| Formula | Space group | System | Theory | Result | experiment |
|---|---|---|---|---|---|
| Mo4NbSSe9 | - | free-standing 2D crystal | GGA-PBEsol | density of electronic states g(E) within roughly 0.4 eV on either side of the Fermi level 0.482 states/eV per atom | - |
| Ir16Nb4PbMg11 | #139 | - | DFT-LDA | density of electronic states g(E) within roughly 0.4 eV on either side of the Fermi level 0.211 states/eV per atom | - |
| Co4Hf3Ge2Si2 | #71 | neutral Ge vacancy, 33-atom cell | AM05 | density of electronic states g(E) within roughly 0.4 eV on either side of the Fermi level 0.700 states/eV per atom | - |
| AlZnFe2 | #123 | Si replacing Al, 1 in 8 | v2-sregTM | density of electronic states g(E) within roughly 0.4 eV on either side of the Fermi level 0.612 states/eV per atom; electron spin polarization in an energy window around E_F -49.89 %; net spin magnetisation per cell 32.41 μB; maximum atom-resolved spin moment 2.117 μB | - |
| RuCoSrGe2 | #119 | - | AM05 | density of electronic states g(E) within roughly 0.4 eV on either side of the Fermi level 0.536 states/eV per atom | - |
| ZnCo2Mn | #225 | - | DFT-LDA | density of electronic states g(E) within roughly 0.4 eV on either side of the Fermi level 1.101 states/eV per atom; electron spin polarization in an energy window around E_F 58.07 %; maximum atom-resolved spin moment 2.192 μB; E_MAE (easy axis > 0) 0.000 meV atom⁻¹; magnetocrystalline anisotropy constant K (K > 0 for an easy axis) 0.000 MJ/m³; orbital magnetic moment of the most magnetic element 0.018 μB | - |
| RuNbTa2 | #225 | neutral Nb vacancy, 32-atom cell | r2SCAN+SOC | density of electronic states g(E) within roughly 0.4 eV on either side of the Fermi level 0.644 states/eV per atom | - |
| MnPd2Sn | Fm-3m | - | r²SCAN | density of electronic states g(E) within roughly 0.4 eV on either side of the Fermi level 0.387 states/eV per atom; electron spin polarization in an energy window around E_F -12.67 %; maximum atom-resolved spin moment 4.300 μB | ordered moment = 4.23 μB (for Mn, magnetic and neutron diffraction study) |